{"formula": "AcCoO3", "sg": "Pm-3m", "xc": "r²SCAN", "enthalpy of formation [eV per atom]": -2.52}
{"formula": "Sn", "sg": "Fm-3m", "xc": "r2SCAN+rVV10", "enthalpy of formation [eV per atom]": 0.19, "lab value": "Sn (gray, Fd-3m): formation enthalpy = -0.49 kcal/mol"}
{"formula": "AlSiCN", "sg": "Pmn21", "xc": "r²SCAN", "enthalpy of formation [eV per atom]": -0.91}
{"formula": "PbSn7O16", "sg": "Fmmm", "xc": "r2SCAN+rVV10", "enthalpy of formation [eV per atom]": -1.83}
{"formula": "Ru2AlGe", "sg": "Fm-3m", "xc": "r²SCAN", "enthalpy of formation [eV per atom]": -0.51}
{"formula": "TaCuP2", "sg": "I-42d", "xc": "r²SCAN", "enthalpy of formation [eV per atom]": -0.13}
{"formula": "LiOsPt", "sg": "P3m1", "xc": "r²SCAN", "enthalpy of formation [eV per atom]": -0.32}
{"formula": "cubic Laves phase TaCr2", "xc": "LDA", "enthalpy of formation [eV per atom]": -0.10, "lab value": "formation enthalpy = -27 kJ/mol (at 298 K, from earlier thermochemical measurements)"}
{"formula": "KBa3Bi4O12", "sg": "P-42m", "xc": "r2SCAN+rVV10", "enthalpy of formation [eV per atom]": -1.90}
{"formula": "ScNbO4", "sg": "I41/a", "xc": "HSE06", "enthalpy of formation [eV per atom]": -3.18}
{"formula": "MgPd3O7", "sg": "R-3", "xc": "r²SCAN", "enthalpy of formation [eV per atom]": -0.89}
{"formula": "Pb7Mn4O15", "sg": "Pc", "xc": "r2SCAN+U", "enthalpy of formation [eV per atom]": -1.52}